{"compound": "CuSe (copper selenide)", "space_group": "No. 129", "method": "r2SCAN+rVV10", "formation energy [eV/atom]": -0.12, "observed": "CuSe (P63/mmc): formation enthalpy -39.6 kJ/mol (at 298 K, by calorimetry)"}
{"compound": "RbIrPbH6", "space_group": "P63mc", "method": "r2SCAN meta-GGA", "volume [Å³/atom]": 14.3}